LiTl4Br3I2 (No. 12)
functional: DFT (r2SCAN)
calculated density: 5.904 g cm⁻³
mean NN distance: 3.072 Å
unit cell dimension a: 16.20 Å
lattice constant b: 4.712 Å
length of lattice vector c: 11.54 Å
conventional unit-cell parameter β: 122.6 deg

SrZnWO5 (No. 15)
functional: hybrid DFT (HSE06)
calculated density: 6.309 g cm⁻³
mean NN distance: 1.984 Å
unit cell dimension a: 6.921 Å
lattice constant b: 9.309 Å
length of lattice vector c: 7.492 Å
conventional unit-cell parameter β: 114.6 deg

ordered Ga0.5Al0.5BSb2 (No. 38)
functional: DFT (r2SCAN)
calculated density: 5.359 g cm⁻³
mean NN distance: 2.425 Å
unit cell dimension a: 4.004 Å
lattice constant b: 8.006 Å
length of lattice vector c: 11.70 Å
average distance from the Sb site to its 4 nearest neighbors: 2.484 Å

ordered Mg0.2Hg0.8Se0.4Te0.6 (No. 119)
functional: DFT (r2SCAN)
calculated density: 6.938 g cm⁻³
mean NN distance: 2.744 Å
unit cell dimension a: 4.550 Å
length of lattice vector c: 31.62 Å
average distance from the Mg site to its 4 nearest neighbors: 2.785 Å

W5Ru3 (No. 123)
functional: DFT (r2SCAN)
calculated density: 16.62 g cm⁻³
mean NN distance: 2.668 Å
unit cell dimension a: 3.144 Å
length of lattice vector c: 12.35 Å
avg. 1NN shell distance (W site): 2.862 Å

In2B4As3Bi3 (P3m1)
functional: DFT (r2SCAN)
calculated density: 7.061 g cm⁻³
mean NN distance: 2.314 Å
unit cell dimension a: 3.942 Å
length of lattice vector c: 19.66 Å
avg. 1NN shell distance (Bi site): 2.402 Å

CoPt8 (No. 139)
functional: DFT-PBEsol
calculated density: 20.43 g cm⁻³
mean NN distance: 2.698 Å
unit cell dimension a: 8.246 Å
length of lattice vector c: 3.873 Å
average distance from the Pt site to its 12 nearest neighbors: 2.750 Å

SrSnHgO2I2 (Cm)
functional: DFT (r2SCAN)
calculated density: 6.343 g cm⁻³
mean NN distance: 2.509 Å
unit cell dimension a: 12.16 Å
lattice constant b: 4.120 Å
length of lattice vector c: 8.662 Å
conventional unit-cell parameter β: 123.3 deg

Ti3NbGa2N2 (No. 156)
functional: DFT (r2SCAN)
calculated density: 6.366 g cm⁻³
mean NN distance: 2.261 Å
unit cell dimension a: 3.010 Å
length of lattice vector c: 13.43 Å
average distance from the Nb site to its 3 nearest neighbors: 2.192 Å

CaScCu2Sn2 (No. 164)
functional: DFT (r2SCAN)
calculated density: 5.879 g cm⁻³
mean NN distance: 2.766 Å
unit cell dimension a: 4.473 Å
length of lattice vector c: 7.329 Å
average distance from the Sn site to its 3 nearest neighbors: 2.604 Å

Sc6RhP2 (No. 189)
functional: DFT (r2SCAN)
calculated density: 4.166 g cm⁻³
mean NN distance: 2.763 Å
unit cell dimension a: 7.236 Å
length of lattice vector c: 3.820 Å
average distance from the Rh site to its 9 nearest neighbors: 2.755 Å

hcp gold
functional: DFT (r2SCAN)
calculated density: 18.62 g cm⁻³
mean NN distance: 2.885 Å
unit cell dimension a: 2.885 Å
length of lattice vector c: 4.872 Å
average distance from the Au site to its 12 nearest neighbors: 2.918 Å
observed: a = 2.9, c = 4.88 Å (diffraction); Au (fc cubic, Fm-3m): density 19.3 g/cm³ (293 K)

PdAg (No. 187)
functional: DFT (r2SCAN)
calculated density: 11.10 g cm⁻³
mean NN distance: 2.819 Å
unit cell dimension a: 2.819 Å
length of lattice vector c: 4.660 Å
average distance from the Pd site to its 12 nearest neighbors: 2.830 Å

Ga2AlP3 (No. 156)
functional: hybrid DFT (HSE06)
calculated density: 3.509 g cm⁻³
mean NN distance: 2.366 Å
unit cell dimension a: 3.858 Å
length of lattice vector c: 19.05 Å
average distance from the P site to its 4 nearest neighbors: 2.369 Å

CaNi2Si (No. 166)
functional: DFT (r2SCAN)
calculated density: 4.580 g cm⁻³
mean NN distance: 2.443 Å
unit cell dimension a: 3.969 Å
length of lattice vector c: 14.79 Å
average distance from the Si site to its 6 nearest neighbors: 2.318 Å

Zn3HgS4 (P-43m)
functional: DFT (r2SCAN)
calculated density: 5.181 g cm⁻³
mean NN distance: 2.370 Å
unit cell dimension a: 5.520 Å
average distance from Zn to its 4 nearest neighbors: 2.348 Å
average distance from Hg to its 4 nearest neighbors: 2.530 Å